DFT results

compound & symmetry & case & experimental value & theory & result \\
\hline
post-perovskite magnesium metagermanate & - & - & MgGeO3 (C2/c): volume 10.88 Å³/atom (293 K, diffraction) & MACE-MPA-0 (machine-learned potential) & V/N 9.4 Å³/atom \\
tetragonal LaPtGaN & P4/nmm & - & - & BEEF-vdW & electronic density of states near the Fermi level (within about 0.4 eV) 0.340 states/eV per atom \\
SnHgSe$_{2}$ & - & nanosheet, two layers, turned 180°, Se over Sn & - & HSE06+D3(BJ) & calculated bandgap 0.24 eV \\
Ta4ReWMnCr & Pm & 2 + 2 superlattice & - & r²SCAN & formation enthalpy -0.14 eV/atom \\
hexagonal Nb$_{2}$Ir$_{3}$Ru$_{3}$ & P$\bar{6}$m2 & 1 + 1 superlattice & - & r²SCAN & V/N 14.7 Å³/atom \\
rhombohedral Zr$_{2}$B & R$\bar{3}$m & - & - & GGA-PBEsol & electronic density of states near the Fermi level (within about 0.4 eV) 0.679 states/eV per atom \\
Mo2Cu3Ni3 & P-6m2 & - & - & MACE-MPA-0 (machine-learned potential) & V/N 12.6 Å³/atom \\
rhombohedral CsScO$_{2}$ & R$\bar{3}$m & - & - & HISS & V/N 15.9 Å³/atom \\
Ba8PbGeP2 & P4/mmm & 2 + 2 superlattice & - & GGA-PBEsol & electronic density of states near the Fermi level (within about 0.4 eV) 0.649 states/eV per atom \\
hexagonal Ba$_{2}$PtCuBiSb & P$\bar{6}$m2 & 1 + 1 superlattice & - & rSCAN & electronic density of states near the Fermi level (within about 0.4 eV) 0.421 states/eV per atom \\
hexagonal Cu$_{4}$Sn$_{2}$BiSb & P$\bar{6}$m2 & 1 + 1 superlattice & - & MS2 & electronic density of states near the Fermi level (within about 0.4 eV) 0.379 states/eV per atom \\
LiTlBr2Cl2 & Cm & 1 + 1 superlattice & - & r2SCAN+D3(BJ) & formation enthalpy -1.26 eV/atom \\